First-principles data

1e15 cm⁻³ doped AlGaAsP of thickness 1.42 µm / GGA-PBEsol / energy above the binaries: 24.0 meV per atom
rhombohedral lead cadmium bromide PbCd2Br6 in #166 / DD-RSH-CAM with spin-orbit coupling / theoretical excess of the least direct gap over the band gap by DD-RSH-CAM: 0.09 eV
(1 1 2)-oriented tetragonal intermetallic CaAu surface in #141 / GGA-PBE / surface energy: 0.55 J/m²
pyrite-type copper disulfide / r²SCAN / density: 4.38 g/cm³ / energy above competing phases: 10 meV/atom / cohesive energy: 3.45 eV/atom / states at Fermi level: 0.48 per eV per atom; vs observed: density 4.24 g/cm³ (pyrite type)
rock salt yttrium arsenide in #225 / GGA-PBE / magnetic moment: 0.00 μB per atom
monoclinic RhIr2Te2Se4 in #12 / GGA-PBEsol / density: 9.66 g/cm³ / states at Fermi level: 0.25 per eV per atom
hexagonal lanthanum yttrium fluoride LaYF6 in #174 / r²SCAN / density: 4.76 g/cm³ / energy above competing phases: 48 meV/atom / cohesive energy: 6.11 eV/atom
rhombohedral mercury zirconium nitride Hg2Zr5N4 in #166 / r²SCAN / mean surface energy of the equilibrium shape: 1.14 J/m² / share of the equilibrium shape on its main form of face: 40 % / flatness of the equilibrium shape: 1.76 / formation energy of a 5 nm particle: -1.294 eV per atom
surface with H–Si(NH)–O–Si–F dimers subjected to +0.5% strain / VASP (PBE, initial state) / N 1s shift: -0.45 eV / Si 2p shift of the right atom: 1.08 eV
orthorhombic ordered CdTe0.75S0.25 in #25 / r2SCAN+rVV10 / volume: 31.9 Å³ per atom
Nb4VSn2Ge in I4/mcm / r²SCAN / density: 8.52 g/cm³ / energy above competing phases: 8 meV/atom / cohesive energy: 5.42 eV/atom / states at Fermi level: 0.38 per eV per atom
magnesium-doped GaP (dopant concentration 2×10¹⁶/cm³, strain +0.3%) / VASP (r2SCAN) (remark: the next with an even envelope) / splitting to the next level: 17.0 meV
WS2, doped with 10^20.7 cm⁻³ Nb, grown at 600 °C with anion share 0 / our DFT code (r2SCAN) (remark: an upper limit) / log10 of the compensating charge per cm³: 12
rhombohedral GeSi4O(AsO4)6 in #148, V_O^{×}, O-rich / r²SCAN / formation energy: 2.23 eV
Cu-doped ZnTe (10^18.02 cm⁻³) grown at 550 °C with an anion share of 1 / HSE (33% exact exchange) defect energies in mass action / log10 of the holes per cm³: 17.59 / log10 of the compensating charge per cm³: 12.25
tetragonal NbSiSb in #139 / r²SCAN / magnetic moment: 0.00 μB per atom
tetragonal intermetallic La2MgCu2 in #127 / r²SCAN / volume: 24.7 Å³ per atom; vs observed: volume 24.86 Å³/atom (diffraction)
trigonal Sc2HfO4I2 in #164 / r2SCAN+D4 / magnetic moment: 0.00 μB per atom
⅔ H + ⅓ Cl on Si(111) / VASP (HSE06) / electron affinity: 4.39 eV
rhombohedral tin fluoride SnF3 in #148 / HSE / theoretical least direct gap: 4.71 eV
hexagonal intermetallic PtPb in #194 / GGA-PBE / magnetic moment: 0.00 μB per atom
orthorhombic calcium stannate in #62 / r²SCAN / volume: 12.4 Å³ per atom; vs observed: volume 12.42 Å³/atom (diffraction)
Ir3Cu/Ir(111) slab strained by −0.3% and held at 180 °C / our DFT code (PBE) / d-band centre: -2.15 eV / lowest exchange energy with the second layer: -0.32 eV / C-O stretch of atop CO: 2039 cm⁻¹ / CO coverage: 0.73 ML
−1 charge state of NV in diamond at a lattice strain of (−0.4, −0.4, 0)% / ΔSCF r2SCAN with Berry-phase dipoles / Stark dipole along z: 2.25 D